First-principles data

HSE06 predicts that KSrSb (No. 194) has a computed electronic band gap of 1.05 eV.

r²SCAN predicts that CrTiHfN₃ (No. 44) has a volume per atom of 10.2 Å^3/atom.

PBEsol predicts that AlRh (No. 141) has a D(E) averaged from about 0.2 eV below to about 0.2 eV above EF of 0.815 states/eV per atom, a Fermi velocity averaged over the Fermi surface of 4.011 10⁵ m/s, a ħω_p (directional average) of 5.441 eV, a basal-plane Drude plasma energy ħω_p of 5.805 eV, an unscreened plasma frequency along c of 4.629 eV and a ρ × λ (directional average) of 7.724 10⁻¹⁶ Ω m².

HSE06 gives MoNi₂Al₃ (No. 123) a computed electronic band gap of 0.00 eV.

r²SCAN predicts that TaNi₅ (No. 65) has a D(E) averaged from about 0.2 eV below to about 0.2 eV above EF of 0.795 states/eV per atom, a VRH shear modulus G of 98.40 GPa, a Hill Young's modulus EH of 258.9 GPa, a polycrystalline Poisson's ratio ν (Hill average) of 0.315, a longitudinal sound velocity vl (polycrystalline) of 5.651 km s⁻¹ and a transverse wave speed cT in a polycrystalline solid of 2.934 km s⁻¹.

PET-OMAD-S (machine-learned potential) predicts that ordered Mg₀.₅Hg₀.₅S (No. 156) (+0.75% axial strain in the [1-100] direction) has a volume per atom of 23.9 Å^3/atom.

SevenNet-0 (machine-learned potential) gives Ga₂AlSb₂As (No. 44) a Debye temperature from elastic wave velocities of 219.2 K.

HSE06 gives MgZn3O4 (R-3m) (at 8 GPa) a computed electronic band gap of 3.62 eV. In experiments on Mg0.25Zn0.75O (alloy, wurtzite, P63mc), the band gap is 3.8 eV (film, 300 K, optical absorption).

r²SCAN gives AlHfTaO₆ (No. 102) a static k value of 25.3.

r2SCAN+D3(BJ) predicts that cubic perovskite LiTaO₃ has a computed electronic band gap of 2.87 eV. In experiments on LiTaO3 (R3c), the band gap is 4.7 eV.

PBEsol gives NiSi2P3 (Imm2) (+2% uniaxial strain along [100]) a D(E) averaged from about 0.2 eV below to about 0.2 eV above EF of 0.262 states/eV per atom, an energy relative to the unstrained structure of 2.810 meV/atom and an axial stress under uniaxial loading (tensile positive) of 2.457 GPa.

PET-MAD-S 1.6 (machine-learned potential) predicts that HfZrZnAg (No. 99) (remark: doubtful: it relaxed to a cell whose proportions differ from the given one's by over 8%) has a volume per atom of 19.1 Å^3/atom.

r²SCAN predicts that K₂FeGeTe₄ (No. 121) (remark: without LO-TO splitting) has an ω_max(Γ) of 254 1/cm.

PBEsol gives KLaPbF6 (P3) an a-axis lattice constant of 6.497 Å, a length of lattice vector c of 3.774 Å, a ρ_calc of 6.008 g cm⁻³ and a mean nearest-neighbor separation of 2.470 Å.

PET-MAD-S 1.6 (machine-learned potential) gives BaSrCuO₂Se (No. 139) (remark: without LO-TO splitting) an ω_max(Γ) of 455 1/cm.

r²SCAN predicts that Ba4Si2SeS7 (P1) has a static k value of 13.4.

MACE-MPA-0 (machine-learned potential) gives ZrIr₇ (No. 225) a volume per atom of 15.1 Å^3/atom.

HSEsol gives SrRh2B2N (I4/mmm) (at 10 GPa) a lowest zone-center optical phonon frequency (negative if imaginary) of 140.1 1/cm.

LAK gives Ba₂CrSbSO₅ (No. 107) (remark: doubtful: it includes the strain energy of another functional's geometry) an E_f of -2.19 eV/atom.

HSE06 gives SrMn₂Cl₆ (No. 162) (remark: without LO-TO splitting) an ω_max(Γ) of 250 1/cm.

HSE06 predicts that Al₂SnS (No. 122) has a computed direct gap Eg,dir of 1.892 eV.

DD-RSH-CAM predicts that Ga₅AlSb₆ (No. 156) has a computed electronic band gap of 0.80 eV.

HSE06 gives Ba₂ScSbO₆ (No. 225) a computed electronic band gap of 5.46 eV. In experiments on Ba2ScSbO6 (Fm-3m), the band gap is 4.2 eV (powder, diffuse reflectance).

PET-OMat-S (machine-learned potential) gives CaScNi₂As₂ (No. 164) a volume per atom of 17.6 Å^3/atom.

MS-PBEl gives fluorite CaF₂ (starting from the Immm structure) an E_f of -3.85 eV/atom. Experimentally, CaF2 (Fm-3m) has a formation enthalpy of -1219.6 kJ/mol, or -4.2134 eV/atom (fluorite, 298.15 K).

PBEsol predicts that WAu5 (Cmmm) has a computed electronic band gap of 0.00 eV.

r2SCAN+rVV10 gives ZrHfS₃Te (No. 156) ((0001) plane strained biaxially by +1%) an a-axis lattice constant of 3.762 Å, a length of lattice vector c of 12.36 Å, a ρ_calc of 5.409 g cm⁻³, a mean nearest-neighbor separation of 2.617 Å, a shortest Zr nearest-neighbour distance of 2.541 Å and a longest Zr–X distance (X = first-shell neighbor) of 2.541 Å.

PET-MAD-S 1.6 (machine-learned potential) predicts that Ca₂AgIn (No. 123) has a lowest zone-center optical phonon frequency (negative if imaginary) of 76.74 1/cm.

HSEsol predicts that Hf₃NbCN₃ (No. 47) has a computed electronic band gap of 0.00 eV.

evGW0@r2SCAN gives YCuMo₂O₈ (No. 2) a computed electronic band gap of 1.72 eV.

HSE06+BSE gives BeZnS₂ (No. 115) (+1.5% axial strain in the [001] direction) a refractive index at 589 nm including excitonic effects of 2.578.

DD-r2SCANH predicts that InAl3As2Sb2 (R3m) (+3% biaxial strain in the (0001) plane) has a computed direct gap Eg,dir of 1.073 eV.